- monoclinic Bi2CdS4 (C2/m): r2SCAN shifted to the HSE06 gap+SOC static index of refraction (electronic only) 3.35, ε∞ 11.2, refractive index at a wavelength of 589 nm 4.27, double refraction at long wavelengths 0.235, refractive-index anisotropy at 589 nm 0.512, E_onset (direct absorption, α = 1/μm) 1.73 eV
- rhombohedral Mg3V2O8 (R-3m): r2SCAN shifted to the HSE06 gap static index of refraction (electronic only) 1.98, ε∞ 3.91, refractive index at a wavelength of 589 nm 2.03, double refraction at long wavelengths 0.088, refractive-index anisotropy at 589 nm 0.096, reciprocal dispersive power 28
- C16H13NO3 (P-1): r2SCAN+rVV10 shifted to the HSE06 gap static index of refraction (electronic only) 1.95, ε∞ 3.80, refractive index at a wavelength of 589 nm 2.10, double refraction at long wavelengths 0.773, refractive-index anisotropy at 589 nm 0.996, E_onset (direct absorption, α = 1/μm) 2.62 eV
- orthorhombic SrYAgSe2S (Cmcm): r2SCAN shifted to the HSE06 gap static index of refraction (electronic only) 2.52, ε∞ 6.35, refractive index at a wavelength of 589 nm 2.70, double refraction at long wavelengths 0.043, refractive-index anisotropy at 589 nm 0.063, E_onset (direct absorption, α = 1/μm) 2.74 eV
- monoclinic Rb2YBiTe4 (P2/m): r2SCAN shifted to the HSE06 gap+SOC static index of refraction (electronic only) 2.95, ε∞ 8.68, refractive index at a wavelength of 589 nm 3.75, double refraction at long wavelengths 0.388, refractive-index anisotropy at 589 nm 0.978, E_onset (direct absorption, α = 1/μm) 1.58 eV
- trigonal Cs2Al(NO3)5 (P3121): r2SCAN shifted to the HSE06 gap static index of refraction (electronic only) 1.58, ε∞ 2.48, refractive index at a wavelength of 589 nm 1.60, double refraction at long wavelengths 0.098, refractive-index anisotropy at 589 nm 0.105, reciprocal dispersive power 43
- rhombohedral ZrTa(PO4)3 (R3c): r2SCAN shifted to the HSE06 gap static index of refraction (electronic only) 1.69, ε∞ 2.84, refractive index at a wavelength of 589 nm 1.71, double refraction at long wavelengths 0.009, refractive-index anisotropy at 589 nm 0.010, reciprocal dispersive power 38
- tetragonal LiTa3Ir4Sb4 (I-42m): r2SCAN shifted to the HSE06 gap static index of refraction (electronic only) 3.79, ε∞ 14.4, refractive index at a wavelength of 589 nm 4.62, double refraction at long wavelengths 0.012, refractive-index anisotropy at 589 nm 0.131, E_onset (direct absorption, α = 1/μm) 2.06 eV
- rhombohedral Tl2ZnSnF6 (R-3): r2SCAN shifted to the HSE06 gap static index of refraction (electronic only) 1.90, ε∞ 3.60, refractive index at a wavelength of 589 nm 1.96, double refraction at long wavelengths 0.020, refractive-index anisotropy at 589 nm 0.030, reciprocal dispersive power 20
- β-Si3N4: r2SCAN shifted to the HSE06 gap static index of refraction (electronic only) 1.95, ε∞ 3.82, refractive index at a wavelength of 589 nm 1.98, double refraction at long wavelengths 0.014, refractive-index anisotropy at 589 nm 0.014, reciprocal dispersive power 55 [observed: refractive index = 2.05 (β, at 589 nm, least principal value), electronic permittivity = 4]
- KSr3BiO6 (R-3c): r2SCAN shifted to the HSE06 gap static index of refraction (electronic only) 1.92, ε∞ 3.69, refractive index at a wavelength of 589 nm 1.98, double refraction at long wavelengths 0.033, refractive-index anisotropy at 589 nm 0.043, reciprocal dispersive power 20
- monoclinic CsAsSe3 (P21): r2SCAN+rVV10 shifted to the HSE06 gap static index of refraction (electronic only) 2.49, ε∞ 6.19, refractive index at a wavelength of 589 nm 3.03, double refraction at long wavelengths 0.330, refractive-index anisotropy at 589 nm 0.788, E_onset (direct absorption, α = 1/μm) 2.09 eV
- monoclinic Ba2PbYCu3O7 (Cm): r2SCAN shifted to the HSE06 gap static index of refraction (electronic only) 2.28, ε∞ 5.20, refractive index at a wavelength of 589 nm 2.44, double refraction at long wavelengths 0.284, refractive-index anisotropy at 589 nm 0.419, E_onset (direct absorption, α = 1/μm) 3.05 eV
- monoclinic C10H12IN5O3 (P21): r2SCAN+rVV10 shifted to the HSE06 gap static index of refraction (electronic only) 1.80, ε∞ 3.25, refractive index at a wavelength of 589 nm 1.85, double refraction at long wavelengths 0.335, refractive-index anisotropy at 589 nm 0.378, reciprocal dispersive power 25
- tetragonal BaLa2ZnO5 (I4/mcm): r2SCAN shifted to the HSE06 gap static index of refraction (electronic only) 2.03, ε∞ 4.14, refractive index at a wavelength of 589 nm 2.07, double refraction at long wavelengths 0.018, refractive-index anisotropy at 589 nm 0.020, reciprocal dispersive power 37
- C7H5N (C2/c): r2SCAN+rVV10 shifted to the HSE06 gap static index of refraction (electronic only) 1.85, ε∞ 3.42, refractive index at a wavelength of 589 nm 1.91, double refraction at long wavelengths 0.650, refractive-index anisotropy at 589 nm 0.743, reciprocal dispersive power 17
- V2O3 (P1): r2SCAN+U shifted to the HSE06 gap static index of refraction (electronic only) 2.35, ε∞ 5.52, refractive index at a wavelength of 589 nm 2.54, double refraction at long wavelengths 0.216, refractive-index anisotropy at 589 nm 0.257, E_onset (direct absorption, α = 1/μm) 2.54 eV
- tetragonal Cs2RbSr2Cl7 (I4/mmm): r2SCAN+rVV10 shifted to the HSE06 gap static index of refraction (electronic only) 1.58, ε∞ 2.50, refractive index at a wavelength of 589 nm 1.60, double refraction at long wavelengths 0.006, refractive-index anisotropy at 589 nm 0.006, reciprocal dispersive power 47
- orthorhombic LaMnGaO5 (Pbam): r2SCAN+U shifted to the HSE06 gap static index of refraction (electronic only) 2.18, ε∞ 4.76, refractive index at a wavelength of 589 nm 2.27, double refraction at long wavelengths 0.139, refractive-index anisotropy at 589 nm 0.175, reciprocal dispersive power 17
- Zn4MnS5 (P3m1): r2SCAN shifted to the HSE06 gap static index of refraction (electronic only) 2.27, ε∞ 5.17, refractive index at a wavelength of 589 nm 2.37, double refraction at long wavelengths 0.026, refractive-index anisotropy at 589 nm 0.035, reciprocal dispersive power 19
- tetragonal CsCaI2Cl (P4/mmm): r2SCAN+rVV10 shifted to the HSE06 gap static index of refraction (electronic only) 1.79, ε∞ 3.21, refractive index at a wavelength of 589 nm 1.83, double refraction at long wavelengths 0.045, refractive-index anisotropy at 589 nm 0.053, reciprocal dispersive power 29
- tetragonal Cs2IrO2Cl4 (I4/mmm): r2SCAN+rVV10 shifted to the HSE06 gap static index of refraction (electronic only) 1.93, ε∞ 3.74, refractive index at a wavelength of 589 nm 2.00, double refraction at long wavelengths 0.265, refractive-index anisotropy at 589 nm 0.403, E_onset (direct absorption, α = 1/μm) 1.73 eV
- monoclinic NaMg3(HPO4)2(PO4) (C2/c): r2SCAN shifted to the HSE06 gap static index of refraction (electronic only) 1.59, ε∞ 2.53, refractive index at a wavelength of 589 nm 1.60, double refraction at long wavelengths 0.041, refractive-index anisotropy at 589 nm 0.042, reciprocal dispersive power 90
- rhombohedral Tl4Pm3YS8 (R-3m): r2SCAN+rVV10 shifted to the HSE06 gap static index of refraction (electronic only) 2.58, ε∞ 6.65, refractive index at a wavelength of 589 nm 2.76, double refraction at long wavelengths 0.050, refractive-index anisotropy at 589 nm 0.064, E_onset (direct absorption, α = 1/μm) 3.05 eV
- CsInSnBr6 (P312): r2SCAN+rVV10 shifted to the HSE06 gap static index of refraction (electronic only) 1.88, ε∞ 3.54, refractive index at a wavelength of 589 nm 1.95, double refraction at long wavelengths 0.041, refractive-index anisotropy at 589 nm 0.049, reciprocal dispersive power 17
- K2SnAsH (P21/m): r2SCAN+rVV10 shifted to the HSE06 gap static index of refraction (electronic only) 2.51, ε∞ 6.31, refractive index at a wavelength of 589 nm 2.91, double refraction at long wavelengths 0.581, refractive-index anisotropy at 589 nm 1.113, E_onset (direct absorption, α = 1/μm) 1.28 eV
- Rb2Li2ZrTe4 (C222): r2SCAN+rVV10 shifted to the HSE06 gap static index of refraction (electronic only) 2.29, ε∞ 5.23, refractive index at a wavelength of 589 nm 2.52, double refraction at long wavelengths 0.031, refractive-index anisotropy at 589 nm 0.057, E_onset (direct absorption, α = 1/μm) 2.65 eV
- Sm2O2Te (I4/mmm): r2SCAN shifted to the HSE06 gap static index of refraction (electronic only) 2.50, ε∞ 6.24, refractive index at a wavelength of 589 nm 2.67, double refraction at long wavelengths 0.216, refractive-index anisotropy at 589 nm 0.311, E_onset (direct absorption, α = 1/μm) 2.97 eV
- monoclinic Tl2HgNp3O12 (C2/m): r2SCAN shifted to the HSE06 gap static index of refraction (electronic only) 2.14, ε∞ 4.58, refractive index at a wavelength of 589 nm 2.23, double refraction at long wavelengths 0.091, refractive-index anisotropy at 589 nm 0.137, E_onset (direct absorption, α = 1/μm) 3.25 eV
- orthorhombic PNF2 (Cmc21): r2SCAN+rVV10 shifted to the HSE06 gap static index of refraction (electronic only) 1.53, ε∞ 2.35, refractive index at a wavelength of 589 nm 1.54, double refraction at long wavelengths 0.152, refractive-index anisotropy at 589 nm 0.162, reciprocal dispersive power 71 [observed: PNF2 (P21/c): refractive index = 1.463 (at 589 nm, greatest principal value, 293 K)]
- trigonal Li2PuI6 (P-31m): r2SCAN+rVV10 shifted to the HSE06 gap static index of refraction (electronic only) 2.28, ε∞ 5.22, refractive index at a wavelength of 589 nm 2.08, double refraction at long wavelengths 0.135, refractive-index anisotropy at 589 nm 0.264, E_onset (direct absorption, α = 1/μm) 1.45 eV
- orthorhombic Na4CoAuO5 (Cmcm): r2SCAN+U shifted to the HSE06 gap static index of refraction (electronic only) 1.91, ε∞ 3.67, refractive index at a wavelength of 589 nm 1.98, double refraction at long wavelengths 0.070, refractive-index anisotropy at 589 nm 0.088, reciprocal dispersive power 19